Compound; Symmetry; Case; Theory; Remark; Result; measured
Cd5ZnS4Te2; P3m1, No. 156; Se_Te (site 2 of 2), 1 in 8; r2SCAN+rVV10; -; "computed widest gap near the Fermi level 0.285 eV; computed gap between filled and empty levels 0.285 eV"; -
titanite-type CaGe2O5; C2/c, No. 15; As_Ge (6-fold site), 25% As; DFT (LDA); -; "computed widest gap near the Fermi level 1.547 eV; computed gap between filled and empty levels 0.000 eV"; -
SnSi5N8; Pm; neutral N vacancy (site 4 of 8), 28-atom cell; GW (G₀W₀@r2SCAN); -; "computed widest gap near the Fermi level 1.291 eV; computed gap between filled and empty levels 0.916 eV"; -
Sn2BiTaO6; R3; Hf substituting for Ta, 1 in 4; DFT-HSE06; -; "computed widest gap near the Fermi level 2.713 eV; computed gap between filled and empty levels 0.000 eV"; -
Pt3SeS5; -; 2D form; DFT-HSE06; -; "computed widest gap near the Fermi level 2.525 eV; computed gap between filled and empty levels 2.525 eV"; -
tetragonal lead titanate; P4mm, No. 99; Ce_Ti, 1 in 8; DFT-HSE06; doubtful: it relaxed to a cell whose proportions differ from the given one's by over 8%; "computed widest gap near the Fermi level 2.915 eV; computed gap between filled and empty levels 2.915 eV"; -
FeSi-type ruthenium monosilicide; P213, No. 198; Ir_Ru, 25% Ir; DFT-r2SCAN; doubtful; computed widest gap near the Fermi level 0.259 eV; undoped RuSi (P213): band gap = 0.31 eV (activated resistivity)
Y3ScO6; R-3, No. 148; -; evGW0@r2SCAN; -; "computed widest gap near the Fermi level 6.454 eV; computed gap between filled and empty levels 6.454 eV"; -
WMo3Se7Te; Pm; -; evGW0@PBEsol; -; "computed widest gap near the Fermi level 1.216 eV; computed gap between filled and empty levels 1.216 eV"; -
CsRbK2OI2; I4mm, No. 107; -; DFT (LDA); -; "computed widest gap near the Fermi level 1.169 eV; computed gap between filled and empty levels 1.169 eV"; -
InAsS3; -; 2D form; DFT-HSE06; -; "computed widest gap near the Fermi level 1.669 eV; computed gap between filled and empty levels 1.669 eV"; -
Ca2Ga2O5; Ima2, No. 46; Zn_Ga (6-fold site), 1 in 8; r2SCAN+rVV10; doubtful: the moment doesn't fit the electron count, so bands are partly filled on this k-mesh; "computed widest gap near the Fermi level 2.685 eV; computed gap between filled and empty levels 0.000 eV"; -
CsAlH2; Cmcm, No. 63; v_H (q = 0), 64-atom cell; DD-r2SCANH; -; "computed widest gap near the Fermi level 1.963 eV; computed gap between filled and empty levels 1.963 eV; net spin moment of the cell 1 μB; largest spin moment on one atom 0.133 μB"; -
ordered Ge0.75Si0.25; Cmcm, No. 63; Pb_Ge (next to 4 Ge), 1 in 24; r2SCANh+SOC; -; "computed widest gap near the Fermi level 0.650 eV; computed gap between filled and empty levels 0.650 eV"; -
beta-InSe; P63/mmc; -; DFT (LDA); -; "computed widest gap near the Fermi level 0.313 eV; computed gap between filled and empty levels 0.313 eV"; band gap = 1.34 eV (as the energy of the lowest free exciton, at 17 K, by optical absorption, on a single crystal)
elpasolite Rb2NaCrF6; -; Ba_Rb, 1 in 6; r2SCAN+rVV10; -; "computed widest gap near the Fermi level 2.256 eV; computed gap between filled and empty levels 0.000 eV"; -
Mg2Zn5STe6; R3m, No. 160; -; DFT (LDA); -; "computed widest gap near the Fermi level 0.386 eV; computed gap between filled and empty levels 0.386 eV"; -
ZrSn4S2Se8; P1, No. 1; -; HSE06+D3(BJ); -; "computed widest gap near the Fermi level 0.855 eV; computed gap between filled and empty levels 0.855 eV"; -
Y2Sc2GaN5; R-3m, No. 166; -; DFT-HSE06; -; "computed widest gap near the Fermi level 1.325 eV; computed gap between filled and empty levels 1.325 eV"; -
beta-Y2Si2O7; C2/m; Ge substituting for O (site 3 of 3), 4.76% Ge; DFT-HSE06; -; "computed widest gap near the Fermi level 2.330 eV; computed gap between filled and empty levels 2.330 eV"; -
powellite (calcium molybdate); -; -; mBJ; -; "computed widest gap near the Fermi level 4.281 eV; computed gap between filled and empty levels 4.281 eV"; band gap = 4.76 eV (single crystal, optical absorption edge)
Pb3Sn2S3Se2; Cm, No. 8; I_Se (next to 6 Pb), 1 in 6; DFT-HSE06; doubtful: the cells may differ in a second way, such as a distortion that only some of them made, so their differences needn't come from the stated change; "computed widest gap near the Fermi level 0.337 eV; computed gap between filled and empty levels 0.000 eV"; -
BaCu2O2; I41/amd; P substituting for O, 1 in 12; DFT-r2SCAN; -; "computed widest gap near the Fermi level 1.052 eV; computed gap between filled and empty levels 0.211 eV"; -
Mn4SnO8; C2/m; -; PBE0; not the ground state; "computed widest gap near the Fermi level 3.571 eV; computed gap between filled and empty levels 3.571 eV; largest spin moment on one atom 3.518 μB"; -
ordered Hf0.5Zr0.5SSe; P21/m, No. 11; v_Hf (q = 0), 24-atom cell; r2SCANh; -; "computed widest gap near the Fermi level 1.546 eV; computed gap between filled and empty levels 1.546 eV"; -
tantalum tetrachloride (TaCl4); C2/m, No. 12; -; HSE06+D3(BJ); -; "computed widest gap near the Fermi level 2.143 eV; computed gap between filled and empty levels 2.143 eV"; -
SrPt4As6; C2/c; Te substituting for As (site 1 of 3), 1 in 24; DFT-HSE06; -; "computed widest gap near the Fermi level 0.377 eV; computed gap between filled and empty levels 0.000 eV"; -
strontium orthostannate (Sr2SnO4); Cmce, No. 64; Si_Sn, 1 in 4; DFT-HSE06; -; "computed widest gap near the Fermi level 4.658 eV; computed gap between filled and empty levels 4.658 eV"; undoped Sr2SnO4 (Cmce): optical gap = 4.6 eV (roughly, at an unstated temperature, by optical absorption)
wolframite-type NiMoO4; P2/c; -; SCAN0; not the ground state; "computed widest gap near the Fermi level 4.147 eV; computed gap between filled and empty levels 4.147 eV; largest spin moment on one atom 1.765 μB"; "band gap = 1.7 eV (polycrystal, 295 K, optical reflectance edge); NiMoO4 (C2/m): ordered moment = 1.45 μB (for Ni, 1.5 K, neutron powder diffraction)"
SrLaAuSTe2; Cmcm, No. 63; La_Au (q = 0), 36-atom cell; sX-LDA; -; "computed widest gap near the Fermi level 1.018 eV; net spin moment of the cell 2 μB; largest spin moment on one atom 0.350 μB"; -
BaVAsO6; P312; -; DFT-HSE06; -; "computed widest gap near the Fermi level 2.928 eV; computed gap between filled and empty levels 2.928 eV"; -
La2LuScO6; P-6m2, No. 187; -; DFT-HSE06; -; "computed widest gap near the Fermi level 4.893 eV; computed gap between filled and empty levels 4.893 eV"; -